At the DFT (r2SCAN) level, PaTaN3 [R3c, No. 161] shows a maximum local moment m_max of 0.13 μB, a net magnetization of 0.06 T and a magnitude of the spin polarization at the Fermi level of 0.0 %.

At the hybrid DFT (HSE06) level, Tl3BSe3 [P21/m] shows a theoretical Eg of 1.23 eV.

At the DFT (r2SCAN) level, BaCu2SnSe4 [Ama2, No. 40] shows an E_form of -0.88 eV atom⁻¹.

According to DFT (PBE), MnInO3 [P63/mmc] has a maximum local moment m_max of 2.98 μB, a net magnetization of 0.00 T, a magnitude of the spin polarization at the Fermi level of 0.0 % and a magnetic energy difference ΔE = E_other − EFM (lowest-energy other order) of -84 meV per magnetic atom. Measurements on MnInO3 (P63cm) find an ordered moment of 3.25 μB (for Mn, at 1.5 K, by neutron diffraction, on a powder).

At the r2SCAN+rVV10 level, Tl3SbO3 [P6_3mc, No. 186] shows a V/N of 20.9 A^3/atom.

According to DFT (PBE), FePS [P213] has an E_form of -0.38 eV atom⁻¹.

According to DFT (r2SCAN), CsRh4Zn2As2 [P4/mmm, No. 123] has a net spin moment of 0.00 μB per atom.

According to DFT (r2SCAN), U3GeN4 [P4/mmm, No. 123] has a V/N of 15.6 A^3/atom.

At the r2SCAN+rVV10 level, K2Cr(BO3)2 [R-3m, No. 166] shows a shear modulus of elasticity of 34.5 GPa and a Young modulus of 92.5 GPa.

At the DFT (r2SCAN) level, LaRhSi2 [Cmcm, No. 63] shows a mass per unit volume of 6.40 g/cc, an E_hull (compound itself excluded from the hull) of 5 meV/atom, a crystal binding energy relative to isolated atoms of 5.67 eV atom⁻¹ and a Fermi-level density of states of 0.48 per eV per atom.

At the r2SCAN+rVV10 level, Li2MgPd3In2 [Pm, No. 6] shows an E_form of -0.56 eV atom⁻¹.

At the hybrid DFT (HSE06) level, CsBiF4 [P-3m1, No. 164] shows a V/N of 20.1 A^3/atom.

At the DFT (r2SCAN) level, UMn2P2 [I4/mmm, No. 139] shows a V/N of 15.9 A^3/atom.

At the DD-r2SCANH with spin-orbit coupling level, α-LiGaO2 shows a theoretical Eg of 7.52 eV. As measured, LiGaO2 (orthorhombic, Pna21) has a band gap of 5.6 eV.

At the r2SCAN+rVV10 level, Tl4CuO2I2 [Fmmm, No. 69] shows a mass per unit volume of 7.77 g/cc and a crystal binding energy relative to isolated atoms of 3.12 eV atom⁻¹.

According to DFT (PBE), LaAuGe [F-43m, No. 216] has an E_form of -0.73 eV atom⁻¹.